PBE+D3 gives wurtzite silver monobromide (space group P6_3mc) a theoretical largest energy gap near the Fermi level of 1.012 eV and a theoretical energy gap between occupied and unoccupied states of 1.012 eV. In experiments on AgBr (Fm-3m), the band gap is 2.7 eV (indirect).
DFT (PBEsol) gives Na2Sb4O11 (space group R-3c) a theoretical largest energy gap near the Fermi level of 0.944 eV and a theoretical energy gap between occupied and unoccupied states of 0.944 eV.
HSE06@PBE predicts that β-plumbous oxide has a theoretical largest energy gap near the Fermi level of 2.971 eV and a theoretical energy gap between occupied and unoccupied states of 2.971 eV. In the lab, it shows a band gap of 2.7 eV (β-PbO massicot, orthorhombic).
r2SCAN+rVV10 predicts that a neutral Y vacancy (site 2 of 2) in Y2ScAlO6 (space group R3) (40-atom cell) has a theoretical largest energy gap near the Fermi level of 4.815 eV and a theoretical energy gap between occupied and unoccupied states of 0.019 eV.
DFT (PBEsol) gives a Sn-on-Ga substitution (Sn_Ga) (site 4 of 6) in Ga2PAs (space group P3m1) (1 in every 18 substituted) (remark: doubtful) a theoretical largest energy gap near the Fermi level of 0.489 eV. In experiments on undoped GaP0.5As0.5 (alloy, F-43m), the band gap is 2.05 eV.
DFT (PBE) predicts that an Al-on-Si substitution (Al_Si) (site 1 of 2) in α-trisilicon tetranitride (space group P31c) (1 in every 12 substituted) has a theoretical largest energy gap near the Fermi level of 4.738 eV and a theoretical energy gap between occupied and unoccupied states of 0.000 eV. As measured, undoped Si3N4 (P31c) has an optical gap of 5.6 eV (powder, diffuse reflectance edge).
HSE06 hybrid DFT gives a neutral Li antisite on the Mg site (Li_Mg) in orthorhombic lithium magnesium nitride (supercell of 24 atoms) a theoretical largest energy gap near the Fermi level of 3.422 eV and a theoretical energy gap between occupied and unoccupied states of 0.000 eV. As measured, undoped LiMgN (alloy, Fm-3m) has a band gap of 3.3 eV.
HSE06@PBE gives the neutral Si vacancy (V_Si) in alpha-cristobalite silicon(IV) oxide (supercell of 24 atoms) a theoretical largest energy gap near the Fermi level of 3.598 eV, a theoretical energy gap between occupied and unoccupied states of 2.194 eV, a total spin moment per cell of 4 μ_B and a largest local magnetic moment (spin contribution) of 0.568 μ_B. Experimentally, undoped SiO2 (amorphous, fused silica) has a band gap of 9.0 eV (298 K).
HSE03 predicts that Li4NI (space group R-3m) has a theoretical largest energy gap near the Fermi level of 2.432 eV and a theoretical energy gap between occupied and unoccupied states of 2.432 eV.
HSE06 hybrid DFT predicts that a Cd-on-Tl substitution (Cd_Tl) in TlPt2S3 (space group P-3m1) (1 in every 6 substituted) has a theoretical largest energy gap near the Fermi level of 0.587 eV, a theoretical energy gap between occupied and unoccupied states of 0.395 eV, a total spin moment per cell of 1 μ_B and a largest local magnetic moment (spin contribution) of 0.159 μ_B.
HSE06@PBE predicts that a neutral In-on-Al antisite (site 2 of 3) in InAl3O6 (space group R3) (40-atom cell) has a theoretical largest energy gap near the Fermi level of 5.389 eV and a theoretical energy gap between occupied and unoccupied states of 5.389 eV.
r2SCAN meta-GGA gives an In-on-Cd substitution (In_Cd) in ZnCdS2 (space group P-4m2) (12.5% In-doped) a theoretical largest energy gap near the Fermi level of 1.747 eV and a theoretical energy gap between occupied and unoccupied states of 0.000 eV.